Calculated properties

DFT-PBEsol run on As2 Hg1 O6 (P-31m, trigonal) finished: atomic volume = 11.6 A^3/atom [experiment: volume = 11.28 Å³/atom (293 K, diffraction)]
DFT-PBE run on Ti3Mo3SiGe2 (P-62m) finished: atomic volume = 15.6 A^3/atom
DFT (r2SCAN) run on TaHf5CN5 (P3m1) finished: atomic volume = 11.6 A^3/atom
DFT-PBEsol run on C1 N2 Nb2 Ta1 (Immm, orthorhombic), +0.5% uniaxial strain along [010] finished: atomic volume = 10.7 A^3/atom
PBE+D3(BJ) run on S5 Se3 W4 (P3m1, trigonal) finished: atomic volume = 18.3 A^3/atom
DFT (LDA) run on D022 NbPd3 (I4/mmm, tetragonal) finished: atomic volume = 14.6 A^3/atom [experiment: volume = 15.01 Å³/atom (diffraction)]
DFT-PBE run on As1 Hg6 P1 (P-6m2, hexagonal) finished: atomic volume = 25.3 A^3/atom
DFT-PBE run on Al3 As5 Ga2 (I-4m2, tetragonal), -1.6% biaxial strain in the (001) plane finished: atomic volume = 23.2 A^3/atom
DFT-PBEsol run on Ge1 Si1 (Imm2, orthorhombic), +0.8% uniaxial strain along [100] finished: atomic volume = 21.4 A^3/atom
MACE-MPA-0+D3(BJ) (machine-learned potential) run on orthorhombic GdScO3, +3% biaxial strain in the (001) plane finished: atomic volume = 12.9 A^3/atom [experiment: unstrained GdScO3 (Pnma): volume = 12.47 Å³/atom (diffraction)]
DFT (LDA) run on Cu1 Mn1 Ni2 (Cmmm, orthorhombic), +0.5% uniaxial strain along [100] finished: atomic volume = 10.6 A^3/atom
DFT (LDA) run on Al2 As3 Ga1 (Imm2, orthorhombic), at 1.5 GPa finished: atomic volume = 22.0 A^3/atom